formula & symmetry & system & functional & remark & result & measured \\
\hline
ThCr2B6 & Immm & F substituting for B (site 2 of 2), 16.7% F & DFT-r2SCAN & doubtful: differences from other cells or methods may come from unequal k-meshes, smearings or other settings & maximum local spin moment 1.170 μB & - \\
ordered Mg₀.₂Zn₀.₈O & R3m & substitutional aluminum impurity at the zinc site (site 1 of 4), 25% Al doping & DFT-PBE & - & calculated widest band gap in the vicinity of the Fermi level 0.319 eV; calculated electronic gap between occupied and empty levels 0.000 eV & Mg0.2Zn0.8O (wurtzite, P63mc): band gap 3.58 eV (film, 300 K, UV-Vis transmittance and reflectance) \\